First-principles data

compound & symmetry & system & functional & remark & result & experiment \\
\hline
monoclinic SnPt₃S₂Se₆ & P2/m & two-dimensional (2D) nanosheet, 2-layer-thick film & PBE+D3(BJ) & - & cleavage energy 0.53 J/m2 & - \\
Fe2Co3Ni3 & P-4m2 & - & PET-OMat-S (machine-learned potential) & - & bulk modulus B0 175 GPa & - \\
rhombohedral Cd₃ZnSeTe₃ & R3m & Ga dopant on a Cd site (site 3 of 3), site fraction 1/12 & PBEsol & - & calculated widest DOS gap near the Fermi level EF 0.247 eV; calculated highest occupied to lowest unoccupied eigenvalue gap 0.000 eV & - \\
orthorhombic K₄MnZnTe₄ & I222 & - & HSE06 & - & largest on-site spin moment 4.430 μB & - \\
monoclinic B₄PN₃ & Cm & - & LDA & - & electron band mass 0.43 mₑ & - \\
TaWSe4 & P-6m2 & neutral Ta vacancy, 24-atom cell, from the pure elements & PET-MAD-S 1.6 (machine-learned potential) & doubtful: it includes the strain energy of another functional's geometry & energy of formation 4.22 eV & - \\
Ca2N & R-3m & (11-20) surface, 3.6 Å film & WC & - & mean density of states in a window of roughly ±0.2 eV centred on EF 0.273 states/eV per atom & - \\
hexagonal RhCo & P6̄m2 & - & PBEsol & - & lowest q = 0 optical phonon frequency ν_opt (minus sign if imaginary) 162.0 cm-1 & - \\
B2 NiAl & Pm3̄m & (110) surface plane, 10.1 Å slab & MACE-MPA-0 (machine-learned potential) & - & surface energy 1.57 J/m2 & - \\
monoclinic InGaAs₂ & Cm & Ge dopant on a Ga site (site 2 of 2), with 25% germanium & PBE+D3(BJ) & - & calculated highest occupied to lowest unoccupied eigenvalue gap 0.000 eV & - \\
tetragonal AgRh & P4/mmm & - & PET-OMat-S (machine-learned potential) & - & volume per atom 15.9 Å³ per atom & - \\
hexagonal Ti₄AlGeC₂ & P6̄m2 & neutral antisite Al on the Ge sublattice, (0001) biaxial strain ε = -1.2% (indexed on the ordered crystal's axes), 32 atoms per cell & LDA & - & mean density of states in a window of roughly ±0.4 eV centred on EF 0.397 states/eV per atom & - \\
Sn₂S₃Se & - & neutral vacancy on the Se sublattice in a sheet, relative to the pure elements, supercell of 36 atoms & PBEsol & - & energy of formation 1.39 eV & - \\
TlGaSSe & - & sheet & SCAN & doubtful & EA 4.81 eV & - \\
hexagonal GaP & - & (112̄0) surface plane, 15.3 Å slab & optB88-vdW & doubtful: it includes the strain energy of another functional's geometry & surface energy 0.85 J/m2 & GaP (F-43m): surface energy 0.94 J/m² ((110) face, fracture energy, fracture experiments) \\
hexagonal CrNi₃ & P6̄m2 & - & SevenNet-l3i5 (machine-learned potential) & - & Hill-averaged shear modulus GH 72.56 GPa; E_Hill 198.7 GPa; elastic stiffness coefficient c11 367.9 GPa; elastic stiffness coefficient c12 236.7 GPa; elastic stiffness coefficient c13 159.7 GPa; elastic stiffness coefficient c33 424.2 GPa & - \\
InTe & R3m & sheet, 3 layers & LDA & - & calculated smallest direct gap 0.656 eV & InTe (P63/mmc): band gap 2.1 eV (film, 1 layer, scanning tunnelling spectroscopy) \\
HfTaSe₄ & - & Bi dopant on a Se site (next to 2 Hf and 1 Ta) in a sheet, with 6.25% bismuth & PBE & - & vertical height h between the lowest and highest atoms 3.759 Å; doped-site bond distance d_avg, averaged over the 3 nearest neighbours 2.996 Å; per-atom area change ΔA/A0 0.292 % & - \\
monoclinic Sc₂GeHfO₇ & Cm & (010) surface plane, 4.4 Å slab & r2SCAN+rVV10 & - & EA 2.18 eV & - \\
orthorhombic MgZnSnO₄ & Imma & - & LDA & doubtful & hole effective mass mh* harmonically averaged over directions 2.148 mₑ & - \\
rhombohedral PdCoOSe & R3m & (112̄0) surface plane, 7.9 Å slab & PBE & - & mean density of states in a window of roughly ±0.2 eV centred on EF 0.740 states/eV per atom & - \\
orthorhombic Ge₂PBr & Pmn2₁ & two-dimensional (2D) nanosheet, layer count 1 & HSE06@PBE & - & calculated smallest direct gap 1.751 eV & - \\
orthorhombic ZrAg₅Sn₂ & Pmm2 & - & PBEsol & - & mean density of states in a window of roughly ±0.4 eV centred on EF 0.426 states/eV per atom & - \\
4H-GaSe & - & two-dimensional (2D) nanosheet, layer count 1 & PBE0@PBE & - & EA 3.00 eV & GaSe (phase not stated): electron affinity 3.35 eV \\